Task: estimate the rev-vdW-DF2 result for molybdenum(IV) telluride (#205) (pressurized to 1.5 GPa).
Answer: volume 24.9 Å³/atom
In experiments on MoTe2 (P63/mmc) at ambient pressure, the volume is 24.96 Å³/atom (diffraction).

Task: estimate the PBE+D3(BJ) result for PtSTe (#160).
Answer: volume 20.5 Å³/atom

Task: estimate the PBE+D3(BJ) result for AlB₅As₆ (#38) (pressurized to 2 GPa).
Answer: volume 17.4 Å³/atom

Task: estimate the MACE-MPA-0 (machine-learned potential) result for Mg₂La (#194).
Answer: volume 28.1 Å³/atom
Experiment gives Mg2La (Fd-3m) a volume of 28.49 Å³/atom (295 K, diffraction).

Q: What does LDA give for ordered ReS₁.₅Se₀.₅ (#156)?
A: The volume is 16.9 Å³/atom.

Task: estimate the PBE+D3 result for In2SeS (P-3m1).
Answer: volume 28.2 Å³/atom

Q: What does PET-OMAD-S (machine-learned potential) give for Pb₆SeTe₅ (#12) (-1.2% (100) biaxial strain)?
A: The volume is 32.3 Å³/atom.

Q: What does PBEsol give for wurtzite MgTe (P63mc) (+2% biaxial strain in the (0001) plane)?
A: The volume is 34.6 Å³/atom.
Measurements on unstrained MgTe (P63mc) find a volume of 32.42 Å³/atom (diffraction).

Task: estimate the LDA result for ZrCoBi (#216).
Answer: volume 18.9 Å³/atom

Q: What does LDA give for ordered Ba₀.₅Sr₀.₅TiO₃ (#225) (remark: doubtful: the cells may differ in a second way, such as a distortion that only some of them made, so their differences needn't come from the stated change)?
A: The volume is 11.9 Å³/atom.

Q: What does PET-OMat-S (machine-learned potential) give for Sc₂In₃BN₆ (#8)?
A: The volume is 13.7 Å³/atom.

Task: estimate the PBE result for Sn3SiO8 (Cmmm) (+2% uniaxial strain along [001]).
Answer: volume 11.4 Å³/atom

Task: estimate the MACE-MPA-0 (machine-learned potential) result for AuPZr₂O₆ (#123).
Answer: volume 13.7 Å³/atom

Q: What does r2SCAN+D3(BJ) give for AlBNAs (P-6m2) (at 0.5 GPa)?
A: The volume is 16.8 Å³/atom.

Q: What does CHGNet 0.3.0 (machine-learned potential) give for white tin (elemental tin) (+3% (001) biaxial strain)?
A: The volume is 30.7 Å³/atom.
Experimentally, unstrained Sn (I41/amd) has a volume of 27.05 Å³/atom (diffraction).

Task: estimate the GFN1-xTB (tight binding) result for Bi₃TeSe₂ (#164) (-3% (0001) biaxial strain).
Answer: volume 27.6 Å³/atom

Q: What does SevenNet-l3i5+D3(BJ) (machine-learned potential) give for Na3LiS4 (P-3m1) (-2.4% biaxial strain in the (0001) plane)?
A: The volume is 18.8 Å³/atom.

Task: estimate the r2SCAN result for YScB2S6 (R-3).
Answer: volume 20.6 Å³/atom

Q: What does EAM (force field) give for hcp copper (#194) (+1% (0001) biaxial strain)?
A: The volume is 11.9 Å³/atom.
Measurements on unstrained Cu (Fm-3m) find a volume of 11.81 Å³/atom (diffraction).

Task: estimate the PBEsol result for VSiC₂ (#156).
Answer: volume 10.9 Å³/atom

Q: What does EAM (force field) give for Fe₃CoPdNi (#8) (ε_[001] = -1.2%, uniaxial)?
A: The volume is 12.1 Å³/atom.

Q: What does PBEsol give for rock-salt PbTe (Fm-3m) (+0.8% biaxial strain in the (111) plane)?
A: The volume is 33.5 Å³/atom.
Experimentally, unstrained PbTe (Fm-3m) has a volume of 33.90 Å³/atom (diffraction).

Q: What does PBEsol give for yttrium orthoscandate (#167) (pressurized to 3 GPa)?
A: The volume is 12.0 Å³/atom.

Q: What does PET-OMAD-S+D3(BJ) (machine-learned potential) give for CuGaAsBr (#24) (ε_[100] = -1.5%, uniaxial)?
A: The volume is 22.1 Å³/atom.